DFT results

cubic vacancy-ordered double perovskite Rb2TeI6 was studied in HSE06, where its computed band-gap energy equals 1.70 eV. Measurements on Rb2TeI6 (P4/mnc) find an optical gap of 1.46 eV (300 K, diffuse reflectance).
Bi2Ge3O9 in P63/m, no. 176 was studied in r2SCAN, where its computed band-gap energy equals 3.71 eV.
Within PBE, CeHf2W6 in P-3m1 (no spin) is found to have a computed band-gap energy of 0.00 eV.
Within HSE06, thallium niobium sulfide (Tl3NbS4) in I-43m, no. 217 is found to have a computed band-gap energy of 3.13 eV. Experiment gives it an optical gap of 2.5 eV (optical transmittance edge).
Within HSE06, strontium tin selenide (Sr3Sn4Se7) in P21/c, no. 14 is found to have a computed band-gap energy of 1.29 eV.
Within LDA, actinium telluride (AcTe) in Pm-3m, no. 221 is found to have a computed band-gap energy of 0.00 eV.
PtSi39 in I-4 was studied in r²SCANh, where its computed band-gap energy equals 0.62 eV.
Within DD-r²SCANH with spin-orbit coupling, CaSbO2I in Cmmm, no. 65 is found to have a computed band-gap energy of 3.66 eV.
Na2WO4 in Fd-3m was studied in GW (G0W0 from r²SCAN), where its computed band-gap energy equals 7.87 eV.
Within r²SCAN+rVV10, CaBe2As2 in I4/mmm is found to have a computed band-gap energy of 0.86 eV.
Within r²SCAN+rVV10, CdTl2O2Cl4 in Cm, no. 8 is found to have a computed band-gap energy of 1.24 eV.
Within HSE06, RbOH in Cmc21, no. 36 is found to have a computed band-gap energy of 5.32 eV.